Simulation summary

SevenNet-0+D3(BJ) (machine-learned potential) run on laitakarite (Bi₄Se₃) [R-3m], +2% biaxial strain in the (0001) plane finished: strain-induced change in total energy = 2.535 meV atom⁻¹, average in-plane normal stress (+ tensile, − compressive) = 0.694 GPa
B1WC run on RhKRb₂F₆ [Fm-3m] finished: calculated bandgap energy = 4.25 eV
r²SCAN+D3(BJ) run on thorium nitride bromide (ThNBr) [P4/nmm], -1% biaxial strain in the (001) plane finished: volume = 21.4 Å3/atom
HSE run on NaGeO₆I [P312] finished: calculated bandgap energy = 4.72 eV
MACE-MPA-0 (machine-learned potential) run on TiAg₂Cs₂Se₄ [C222] finished: bulk modulus = 19 GPa
vdW-DF2 run on NiRh [P4/mmm] finished: volume = 13.7 Å3/atom
r²SCAN run on MgZnI2 [P63/mmc] finished: ΔH_f = -0.69 eV per atom
HSE run on ZnMg₂O₃ [Immm] finished: calculated minimum direct band gap = 3.196 eV
PET-MAD-S 1.6 (machine-learned potential) run on AuNaTe [P6₃mc] (remark: doubtful) finished: elastic modulus C44 = 5.16 GPa, ν (Hill average) = 0.352, aggregate compressional wave velocity V_P = 2.640 km s⁻¹, polycrystalline shear wave velocity = 1.261 km s⁻¹, Debye temperature (elastic) = 141.1 K
r²SCAN run on InLaPt4 [F-43m] finished: calculated density = 15.06 g/cc, mean nearest-neighbour (NN) spacing = 2.867 Å, a-axis length = 7.698 Å, mean distance d_avg of the 16 nearest atoms from the In site = 3.225 Å
GGA-PBEsol run on Ni₃Co [R-3m] finished: aggregate compressional wave velocity V_P = 6.439 km s⁻¹, polycrystalline shear wave velocity = 3.527 km s⁻¹, Debye temperature (elastic) = 536.6 K
SevenNet-0+D3(BJ) (machine-learned potential) run on GaB3As3Sb [P3m1] finished: ΔH_f = 0.08 eV per atom
M05-2X run on cadmium diphosphide (CdP₂) [Pna2₁], -2.4% biaxial strain in the (001) plane finished: calculated minimum direct band gap = 4.255 eV [observed: unstrained CdP2 (P43212): band gap = 2.02 eV (single crystal, 293 K)]
vdW-DF2 run on W₂Ni₂TiHf [Imm2] finished: electronic density of states near the Fermi level (within about 0.4 eV) = 1.198 states/eV per atom
HISS+SOC run on PdTiZr [I4mm] finished: calculated bandgap energy = 0.00 eV
PET-OMAD-S (machine-learned potential) run on Sn₂PbCdTe₄ [P2/m] (remark: without LO-TO splitting) finished: highest-frequency Γ mode without LO–TO splitting = 119 cm^-1
GGA-PBEsol run on SnIn₂Au [I-4m2] (remark: doubtful: the cell is unstable against strain in DFT) finished: elastic modulus C11 = 55.42 GPa, elastic modulus C12 = 78.59 GPa, elastic modulus C13 = 64.00 GPa, elastic modulus C33 = 66.42 GPa, elastic modulus C44 = 4.42 GPa
r²SCAN+SOC run on Pd5Sn [R32] finished: electronic density of states near the Fermi level (within about 0.2 eV) = 0.578 states/eV per atom
MACE-MPA-0 (machine-learned potential) run on Sn₂NiBaGe [I4mm] finished: elastic modulus C44 = 29.67 GPa, ν (Hill average) = 0.285, aggregate compressional wave velocity V_P = 3.799 km s⁻¹, polycrystalline shear wave velocity = 2.084 km s⁻¹, Debye temperature (elastic) = 237.9 K
rev-vdW-DF2 run on NbAsS [Immm], +3% uniaxial strain along [001] finished: lowest zone-centre optic mode frequency (negative when imaginary) = 18.66 cm^-1
r²SCAN+D4 run on GaAlInBP4 [Pm] (remark: doubtful: it includes the strain energy of another functional's geometry) finished: ΔH_f = -0.29 eV per atom
r²SCAN run on AlCo₂Fe₂ [R-3m] finished: calculated bandgap energy = 0.00 eV
GFN1-xTB (tight binding) run on Mo₂W₂S₇Se [P3m1] (remark: doubtful: it relaxed to a cell whose proportions differ from the given one's by over 8%) finished: elastic modulus C13 = 13.02 GPa, elastic modulus C33 = 83.35 GPa, elastic modulus C44 = 9.61 GPa, ν (Hill average) = 0.274
HSE06+D3 run on ZrSe₂Br₂ [C2/m], -3.6% biaxial strain in the (001) plane finished: longest center-to-vertex distance in the Zr coordination polyhedron = 2.781 Å